First-principles data

hexagonal NaLi₅ (P6̄2m, no. 189) | r2SCAN meta-GGA | volume 23.9 Å³ per atom
orthorhombic ScTaB₂ (Pmn2₁, no. 31) | MS2 (remark: doubtful: it includes the strain energy of another functional's geometry) | E_f -0.61 eV per atom
orthorhombic Mg₂SnS₃ (Immm, no. 71), (010) surface plane, film thickness 8.2 Å | HSE06 hybrid DFT | CBM depth below vacuum 3.08 eV
rutile-type PdF₂, (100) surface plane, film thickness 12.0 Å | DFT-LDA | workfunction 7.06 eV
rhombohedral ordered Sn₀.₂₅Ge₀.₁₂₅Si₀.₆₂₅ (R3m, no. 160), neutral tin-on-germanium antisite (Sn_Ge), 32-atom supercell, elemental reference states | GGA-PBEsol | E_form 0.26 eV
monoclinic MoW₂S₆ (Cm, no. 8), two-dimensional (2D) nanosheet, 1 layer thick | GGA-PBE | CBM depth below vacuum 3.99 eV
orthorhombic WMo₂ (Cmcm, no. 63) | r2SCAN meta-GGA | density of states within about 0.2 eV of the Fermi energy 0.498 states/eV per atom
trigonal TiMoS₃Te (P3m1, no. 156), neutral vacancy on the sulfur sublattice (V_S) (site 1 of 3), 24-atom simulation cell | r2SCAN meta-GGA | density of states within about 0.4 eV of the Fermi energy 0.260 states/eV per atom | maximum local spin moment 0.000 μB
monoclinic In₆Se₅S (Cm, no. 8), two-dimensional (2D) nanosheet, thickness of 2 layers | PBE+D3(BJ) (remark: doubtful) | CBM depth below vacuum 4.67 eV
ThAgPO (P4/nmm), (100) surface, 7.9 Å film | r2SCAN meta-GGA | ionization potential 3.30 eV
trigonal Mg₃SiGe₂N₆ (P31m, no. 157) | GGA-PBEsol (remark: doubtful) | ⟨d_NN⟩ for Ge 1.755 angstrom
TaSnS₄, two-dimensional (2D) nanosheet | GGA-PBEsol | density of states within about 0.4 eV of the Fermi energy 0.342 states/eV per atom
monoclinic Ir₃Te₂Se₄ (Cm, no. 8) | GGA-PBEsol | volume 20.4 Å³ per atom
tetragonal ordered Sn₀.₁₂₅Si₀.₃₇₅Ge₀.₅ (P4̄m2, no. 115), neutral vacancy on the silicon sublattice (V_Si) (site 2 of 2), 32-atom simulation cell | r2SCAN meta-GGA | calculated energy gap between occupied and unoccupied states 0.000 eV
monoclinic ordered Si₃.₅Ge₀.₅C₃ (Cm, no. 8) | PET-OMat-S (machine-learned potential) | bulk elastic modulus 175 GPa
hexagonal VSSe (P6₃mc, no. 186), two-dimensional (2D) nanosheet, thickness of 2 layers | PBE+D3(BJ) | density of states within about 0.2 eV of the Fermi energy 0.343 states/eV per atom | DOS spin polarization near E_F -19.74 % | maximum local spin moment 0.854 μB
rock-salt NaCl, (110) surface plane, film thickness 14.1 Å | GGA-PBE | surface energy γ 0.32 J m⁻²; vs observed: NaCl (Fm-3m): surface energy 0.3 J/m² (in air, splitting)
vacancy-ordered double perovskite Rb₂PtI₆, selenium substituting for iodine (Se_I), 1 out of 24 | TPSS | calculated widest band gap in the vicinity of the Fermi level 0.336 eV | calculated energy gap between occupied and unoccupied states 0.000 eV; vs observed: undoped Rb2PtI6 (Fm-3m): optical gap 1.33 eV (powder)
Sn2S3Te (P3m1), neutral Sn vacancy (next to 6 S), 24-atom cell | rev-vdW-DF2 (remark: doubtful: the cell, or its vacuum, may be too small for this result) | density of states within about 0.4 eV of the Fermi energy 0.318 states/eV per atom
monoclinic WReS₄ (Cm, no. 8), two-dimensional (2D) nanosheet, 1 layer thick | PBE+D3(BJ) | mean nearest-neighbour distance 2.394 angstrom | z_max − z_min of the atomic positions 3.308 angstrom | unit-cell parameter a 3.110 angstrom | lattice parameter b 5.487 angstrom
MoSe₂, two-dimensional (2D) nanosheet | HSE06 hybrid DFT | ionization potential 5.75 eV
orthorhombic ordered Zn₀.₅Cd₀.₅P₂ (F222, no. 22) | PBE+D3 | calculated bandgap 0.77 eV
rhombohedral Sb₂Te₃ (R3̄m, no. 166) | PET-OMat-S+D3(BJ) (machine-learned potential) | E_f -0.13 eV per atom; vs observed: formation enthalpy -0.122 eV per atom (at 298 K, by electromotive force measurements)
orthorhombic Co₂PtPd (Pmmm, no. 47) | GGA-PBEsol | density of states within about 0.2 eV of the Fermi energy 1.277 states/eV per atom | avg. Fermi velocity v_F 2.746 10⁵ m/s | DOS spin polarization near E_F -72.62 % | maximum local spin moment 1.898 μB
orthorhombic Mn₂RuPtP₂ (Pmn2₁, no. 31), (100) surface plane, film thickness 7.3 Å | r2SCAN meta-GGA | workfunction 4.82 eV
Mo2Fe (Fmmm) | GGA-PBE | unit-cell parameter a 3.147 angstrom | lattice parameter b 4.274 angstrom | length of lattice vector c 12.87 angstrom | theoretical density 9.508 g/cm^3 | mean nearest-neighbour distance 2.604 angstrom | shortest interatomic distance 2.604 angstrom
rock-salt NbC, (001) surface plane, film thickness 13.3 Å | GGA-PBEsol | workfunction 3.79 eV; vs observed: NbC (Fm-3m): work function 3.8 eV
hexagonal Ti₂PBr (P6̄m2, no. 187), selenium substituting for bromine (Se_Br), 25% Se-doped, at a (0001) biaxial strain of +2% (ordered structure's axes) | GGA-PBE | density of states within about 0.4 eV of the Fermi energy 0.847 states/eV per atom
triclinic Al₆InGeP₆As₂ (P1, no. 1), dopant pair: middle | GGA-PBE | energy of the pair relative to the two isolated defects -0.013 eV
monoclinic BiSb₃S₂Te₄ (Cm, no. 8), phosphorus substituting for sulfur (P_S) (next to 3 Bi), 1 out of 6 | PBE+D3(BJ) | unit-cell parameter a 7.145 angstrom | lattice parameter b 4.183 angstrom | length of lattice vector c 19.36 angstrom | average of the 3 shortest interatomic distances from the doping site 2.779 angstrom | volume change per atom -1.221 %
hexagonal LiO (P63/mmc), (11-20) surface, 7.9 Å film | DFT-LDA | calculated direct band gap 1.756 eV; vs observed: bulk LiO (P63/mmc): optical gap 3.0 eV (powder, 295 K, UV/Vis diffuse reflectance)
rhombohedral SnGeSeTe (R3m, no. 160), phosphorus substituting for tellurium (P_Te), 1 out of 7 | SevenNet-l3i5 (machine-learned potential) | substitutional energy 0.51 eV